{"compound": "rock-salt PuBi", "method": "DFT (PBEsol)", "remark": "not the ground state", "DOS within ~0.2 eV of EF [states/eV per atom]": 4.611, "Fermi velocity averaged over the Fermi surface [10⁵ m/s]": 0.686, "spin polarisation in the vicinity of the Fermi level [%]": 95.28, "largest atomic spin magnetic moment [μB]": 4.942, "experimental value": "ordered moment = 0.5 μB (for Pu)"}
{"compound": "orthorhombic Hf₂TaMoSi₂(100) slab", "space_group": "Pmn2₁", "system": "film 3.5 angstroms in thickness", "method": "DFT (r2SCAN)", "DOS within ~0.2 eV of EF [states/eV per atom]": 0.858}
{"compound": "tetragonal BaZn₂AlSn(100) slab", "space_group": "I4mm", "system": "film 11.5 angstroms in thickness", "method": "DFT (r2SCAN)", "DOS within ~0.2 eV of EF [states/eV per atom]": 0.323}
{"compound": "orthorhombic WRh(100) slab", "space_group": "Pmma", "system": "film 6.6 angstroms in thickness", "method": "rev-vdW-DF2", "DOS within ~0.2 eV of EF [states/eV per atom]": 0.981}
{"compound": "rhombohedral Nb₃PdS₆(112̄0) slab", "space_group": "R3̄", "system": "film 11.6 angstroms in thickness", "method": "hybrid DFT (HSE06)", "DOS within ~0.2 eV of EF [states/eV per atom]": 0.225}
{"compound": "hexagonal CoIn₆Bi₂", "space_group": "P6̄2m", "method": "DFT (PBEsol)", "DOS within ~0.2 eV of EF [states/eV per atom]": 0.580, "single-crystal elastic constant C11 [GPa]": 54.24, "single-crystal elastic constant C12 [GPa]": 67.34, "single-crystal elastic constant C13 [GPa]": 47.86, "single-crystal elastic constant C33 [GPa]": 67.47, "single-crystal elastic constant C44 [GPa]": 19.02}
{"compound": "trigonal Pt₂NiAgAl₆(112̄0) slab", "space_group": "P3m1", "system": "film 4.2 angstroms in thickness", "method": "DFT (PBEsol)", "remark": "doubtful", "DOS within ~0.2 eV of EF [states/eV per atom]": 0.487}
{"compound": "CaSc2Pt3", "space_group": "P4/mmm", "system": "(101) surface, 12.4 Å film", "method": "r2SCAN+SOC", "remark": "doubtful", "DOS within ~0.2 eV of EF [states/eV per atom]": 0.591}
{"compound": "orthorhombic YMn₂PN", "space_group": "Cmcm", "method": "DFT (r2SCAN)", "DOS within ~0.2 eV of EF [states/eV per atom]": 0.412, "spin polarisation in the vicinity of the Fermi level [%]": 13.22, "largest atomic spin magnetic moment [μB]": 2.441}
{"compound": "rhombohedral La₂Pd₆B(0001) slab", "space_group": "R3̄m", "system": "film 10.3 angstroms in thickness", "method": "DFT (PBEsol)", "DOS within ~0.2 eV of EF [states/eV per atom]": 0.320}
{"compound": "Zr8Bi", "space_group": "I4/mmm", "system": "(001) surface, 4.2 Å film", "method": "DFT (r2SCAN)", "remark": "doubtful", "DOS within ~0.2 eV of EF [states/eV per atom]": 0.887}
{"compound": "tetragonal V₇Co(100) slab", "space_group": "I4/mmm", "system": "film 4.1 angstroms in thickness", "method": "DFT (PBEsol)", "DOS within ~0.2 eV of EF [states/eV per atom]": 1.652}
{"compound": "trigonal VMo₂CrN₄", "space_group": "P3m1", "method": "hybrid DFT (HSE06)", "DOS within ~0.2 eV of EF [states/eV per atom]": 0.322}
{"compound": "MgPdF₄", "system": "slab model of the (010) surface, approximately 13 Å in thickness, {110}-oriented with respect to the parent tetragonal axes", "method": "DFT (PBEsol)", "DOS within ~0.2 eV of EF [states/eV per atom]": 0.694}
{"compound": "Au3Ag7", "space_group": "C2/m", "system": "(110) surface, 7.8 Å film", "method": "DFT (LDA)", "DOS within ~0.2 eV of EF [states/eV per atom]": 0.303}
{"compound": "tetragonal SnGe₄", "space_group": "I4₁/a", "method": "DFT (PBEsol)", "DOS within ~0.2 eV of EF [states/eV per atom]": 0.022, "modulus of rigidity (Hill average) [GPa]": 39.68, "E_VRH [GPa]": 97.67, "single-crystal elastic constant C11 [GPa]": 106.1, "single-crystal elastic constant C12 [GPa]": 33.56, "single-crystal elastic constant C13 [GPa]": 41.35}
{"compound": "CoCu₄", "system": "slab model of the (0001) surface, film thickness ~10 Å, {111}-oriented with respect to the parent cubic axes", "method": "hybrid DFT (HSE06)", "DOS within ~0.2 eV of EF [states/eV per atom]": 0.281, "spin polarisation in the vicinity of the Fermi level [%]": -15.90, "largest atomic spin magnetic moment [μB]": 2.040}
{"compound": "hexagonal Hf₂Zr₇(101̄0) slab", "space_group": "P6̄2m", "system": "film 14.9 angstroms in thickness", "method": "HSE12s", "DOS within ~0.2 eV of EF [states/eV per atom]": 1.104}
{"compound": "Sc₂Sb", "system": "slab model of the (101) surface, ≈7 Å thick, Sc → Y substitution at the outermost Sc sites", "method": "DFT (r2SCAN)", "DOS within ~0.2 eV of EF [states/eV per atom]": 1.452}
{"compound": "Sc₃SiSe", "system": "slab model of the (100) surface, around 15 Å in thickness, indices relative to the ordered structure's axes, outermost Sc exchanged for Ga", "method": "hybrid DFT (HSE06)", "DOS within ~0.2 eV of EF [states/eV per atom]": 0.452}
{"compound": "monoclinic La₂PdAl₂(001) slab", "space_group": "C2/m", "system": "film 9.2 angstroms in thickness", "method": "OFR2", "DOS within ~0.2 eV of EF [states/eV per atom]": 1.059}
{"compound": "CoSn", "system": "slab model of the (101̄0) surface, ~10 Å thick", "method": "rev-vdW-DF2", "DOS within ~0.2 eV of EF [states/eV per atom]": 1.095}
{"compound": "Hf3Se2", "space_group": "I4/mmm", "system": "sheet, 1 layer", "method": "r2SCAN+D3(BJ)", "remark": "doubtful: the average over energy may be far from the value at the Fermi level itself, and can even change the other way", "DOS within ~0.2 eV of EF [states/eV per atom]": 0.270}
{"compound": "tetragonal W₂B(101) slab", "space_group": "I4/mcm", "system": "film 9.0 angstroms in thickness", "method": "DFT (PBEsol)", "DOS within ~0.2 eV of EF [states/eV per atom]": 0.602}
{"compound": "orthorhombic Y₆Au₅Sn(010) slab", "space_group": "Cmmm", "system": "film 15.2 angstroms in thickness", "method": "HISS", "DOS within ~0.2 eV of EF [states/eV per atom]": 0.436}
{"compound": "hexagonal VCu₂(101̄0) slab", "space_group": "P6/mmm", "system": "film 10.7 angstroms in thickness", "method": "r2SCAN+rVV10", "DOS within ~0.2 eV of EF [states/eV per atom]": 0.909}
{"compound": "tetragonal Ta₄In(001) slab", "space_group": "I4/m", "system": "film 6.9 angstroms in thickness", "method": "WC", "DOS within ~0.2 eV of EF [states/eV per atom]": 0.921}
{"compound": "HfNb₂Ge", "system": "slab model of the (001) surface, around 8 Å in thickness, indices relative to the ordered structure's axes, outermost Nb exchanged for Ta", "method": "HSE12s", "DOS within ~0.2 eV of EF [states/eV per atom]": 0.728}
{"compound": "tetragonal BaAg₂Al₂(100) slab", "space_group": "I4/mmm", "system": "film 8.9 angstroms in thickness", "method": "DFT (PBEsol)", "DOS within ~0.2 eV of EF [states/eV per atom]": 0.647}
{"compound": "hexagonal V₂NAs", "space_group": "P6₃/mmc", "method": "DFT (LDA)", "DOS within ~0.2 eV of EF [states/eV per atom]": 0.786}
{"compound": "orthorhombic V₅Ir(010) slab", "space_group": "Cmmm", "system": "film 18.7 angstroms in thickness", "method": "hybrid DFT (HSE06)", "DOS within ~0.2 eV of EF [states/eV per atom]": 0.640}
{"compound": "orthorhombic Sc₅Bi(100) slab", "space_group": "Cmmm", "system": "film 4.5 angstroms in thickness", "method": "GAM", "DOS within ~0.2 eV of EF [states/eV per atom]": 2.290}